Simulation summary

[r²SCAN] hexagonal CsB3C2N2 (P-6, hexagonal): volume = 14.8 Å³/atom
[r²SCAN+rVV10] triclinic Os2SiS3 (P-1, triclinic): volume = 15.7 Å³/atom
[r²SCAN+U] rhombohedral CoHf(BO3)2 (R-3, rhombohedral): volume = 9.9 Å³/atom
[r²SCAN] 211 MAX phase Ta2AlC: volume = 14.3 Å³/atom
[r²SCAN] rhombohedral ScHf2ZrC2N2 (R-3m, rhombohedral): volume = 12.2 Å³/atom
[r²SCAN+rVV10] orthorhombic HgBe2Te3 (Imm2, orthorhombic): volume = 25.8 Å³/atom
[r²SCAN] tetragonal Ta2Sb (P4/nmm, tetragonal): volume = 21.6 Å³/atom
[r²SCAN] orthorhombic ordered In0.5Ga0.5F2 (Cmcm, orthorhombic): volume = 15.8 Å³/atom
[r²SCAN] monoclinic Ba5Ge4S3 (P21/m, monoclinic): volume = 32.8 Å³/atom
[r²SCAN] trigonal YHf2N3 (P-3m1, trigonal): volume = 12.4 Å³/atom
[HSE06] monoclinic Tl2GeO3 (P21, monoclinic), no spin: volume = 19.6 Å³/atom
[r²SCAN] NaLa6O9 (R-3m): volume = 17.9 Å³/atom
[B3LYP] Au18Al17AsS36 (P-3m1): volume = 20.5 Å³/atom
[r²SCAN] Ta5Ga2Sn (Fmmm): volume = 17.4 Å³/atom
[r²SCAN] Zr3Ti2Si3 (P63/mcm): volume = 17.5 Å³/atom
[r²SCAN] rhombohedral Pd2Pt3 (R-3m, rhombohedral): volume = 15.1 Å³/atom
[r²SCAN] trigonal NaLiZnTe2 (P3m1, trigonal): volume = 26.3 Å³/atom
[r²SCAN] NaLi11Cu5AgSn6 (P3m1): volume = 16.1 Å³/atom
[r²SCAN] triclinic K5La4HO8 (P-1, triclinic): volume = 18.8 Å³/atom
[r²SCAN] orthorhombic PbBe3O4 (Ama2, orthorhombic): volume = 10.4 Å³/atom
[r²SCAN] tetragonal HfPt5Sn2 (I4/mmm, tetragonal): volume = 20.2 Å³/atom
[r²SCAN] orthorhombic TcAlGe (Cmcm, orthorhombic): volume = 14.2 Å³/atom
[r²SCAN+rVV10] rhombohedral ordered Mg0.2Cd0.8O (R-3m, rhombohedral): volume = 12.2 Å³/atom
[r²SCAN] cubic TiRh3 (Pm-3m, cubic): volume = 13.9 Å³/atom; vs measured: volume 13.96 Å³/atom (diffraction)
[r²SCAN] orthorhombic Sc5Hf3 (Amm2, orthorhombic): volume = 23.6 Å³/atom
[r²SCAN] hexagonal Hf4AsN4Te (P63/mmc, hexagonal): volume = 15.7 Å³/atom
[r²SCAN+rVV10] orthorhombic zinc metagermanate (Pbam, orthorhombic): volume = 10.9 Å³/atom
[r²SCAN-L] monoclinic PbPt4Te3 (Pm, monoclinic): volume = 24.3 Å³/atom
[r²SCAN+rVV10] trigonal Mg2Sb4SiBr8 (P3m1, trigonal): volume = 32.3 Å³/atom
[r²SCAN] orthorhombic silicon carbide (Pbam, orthorhombic): volume = 10.5 Å³/atom; vs measured: SiC (24-layer polytype, R3m): volume 10.37 Å³/atom (diffraction)
[r²SCAN] monoclinic Ni5IrTe4 (Pm, monoclinic): volume = 17.9 Å³/atom
[r²SCAN] orthorhombic CaGdLuO4 (Pnma, orthorhombic): volume = 13.5 Å³/atom